Calculated properties

When Hf2VS4Se2 (space group C2/m, no. 12) is calculated with rVV10, the volume is 22 Å³/atom. When Mg3RhCu2 (space group P4/mmm, no. 123) is calculated with r2SCAN+SOC, the volume is 15 Å³/atom. We ran MACE-MPA-0 (machine-learned potential) on FeIrMnAl (space group F-43m, no. 216) and found that its volume is 13 Å³/atom. We ran SevenNet-l3i5 (machine-learned potential) on V4CrW (space group P2/m) and found that its volume is 13 Å³/atom. When MgAl2Se2S2 (space group C2, no. 5) is calculated with r²SCAN, the volume is 23 Å³/atom. We ran PET-OMat-S+D3(BJ) (machine-learned potential) on Mg3Cd2BeS3Te3 (space group Cm, no. 8) and found that its volume is 26 Å³/atom. When Cs3Rb2CuSb2 (space group R-3m, no. 166) is calculated with BLYP, the volume is 47 Å³/atom. We ran GGA-PBEsol on AuBiTe (space group P213, no. 198) and found that its volume is 27 Å³/atom. We ran HSE on Au3TaS4 (space group P-43m, no. 215) and found that its volume is 26 Å³/atom. We ran HSE on Ni2GeS4 (space group Fd-3m, no. 227) and found that its volume is 17 Å³/atom. We ran r²SCAN on WIr3 (space group Pm-3m, no. 221) and found that its volume is 15 Å³/atom. Measurements on WIr3 (P63/mmc) find a volume of 14.35 Å³/atom (diffraction). We ran PET-OMat-S+D3(BJ) (machine-learned potential) on Zn3Cd2HgTe6 (space group Cm, no. 8) and found that its volume is 31 Å³/atom. When Hf3TiW4As8 (space group Cm, no. 8) is calculated with PET-OMAD-S (machine-learned potential), the volume is 17 Å³/atom. When TaMo2 (space group P4/mmm) is calculated with r²SCAN, the volume is 16 Å³/atom. When Ti2CrRh (space group P4/mmm) is calculated with GGA-PBEsol, the volume is 14 Å³/atom. We ran r²SCAN on Li4PtO4 (space group I4/m, no. 87) and found that its volume is 10 Å³/atom. We ran GGA-PBEsol on TlAt (space group Fm-3m, no. 225) and found that its volume is 42 Å³/atom. We ran MACE-MPA-0 (machine-learned potential) on Ti4Fe (space group I4/m, no. 87) and found that its volume is 15 Å³/atom. We ran revTPSS on half-Heusler NbCoGe and found that its volume is 15 Å³/atom. When MoAl (space group P4/nmm, no. 129) is calculated with PET-OMAD-S (machine-learned potential), the volume is 15 Å³/atom. We ran r²SCAN on PtAuAg2 (space group R-3m, no. 166) and found that its volume is 17 Å³/atom. We ran PET-MAD-S 1.6 (machine-learned potential) on ordered Ba0.125Ca0.875Pb2 (space group Pm, no. 6) and found that its volume is 32 Å³/atom. We ran HSE on Ti8Co3Ni (space group C2/m) (remark: doubtful) and found that its volume is 15 Å³/atom. We ran HSE on Sr8BiSb2AsBr4 (space group Pm, no. 6) and found that its volume is 37 Å³/atom.